{"formula": "intermetallic FeNi3", "sg": "I4/mmm, tetragonal", "xc": "r2SCAN", "remark": "not the ground state; doubtful", "volume [Å³/atom]": 11, "experiment": "FeNi3 (Pm-3m): volume = 11.14 Å³/atom (diffraction)"}